DFT results

| compound | space group | system | functional | mean atomic volume [Å3/atom] | experimental value |
|---|---|---|---|---|---|
| MnCo2Pd | P4mm | - | PBEsol | 12 | - |
| Cd4MgHgSe5Te | Cm | - | r2SCAN | 30 | - |
| strontium iridium cadmium silicide Sr$_{2}$Ir$_{2}$CdSi | P4mm | - | PET-MAD-S 1.6 (machine-learned potential) | 25 | - |
| calcium aluminum germanide CaAl$_{2}$Ge$_{2}$ | P$\bar{3}$m1 | - | rev-vdW-DF2 | 22 | volume 21.68 Å³/atom (293 K, diffraction) |
| rubidium cesium phosphide RbCs$_{2}$P | Fm$\bar{3}$m | - | PBEsol | 37 | - |
| BaRh3B2 | P6/mmm | -1% biaxial strain in the (0001) plane | SevenNet-0 (machine-learned potential) | 14 | - |
| zirconium hafnium tantalum nitride ZrHf$_{2}$TaN$_{4}$ | P2/m | - | r2SCAN | 11 | - |
| monoclinic Pt₃TeSSe₄ | Cm, #8 | - | rVV10 | 22 | - |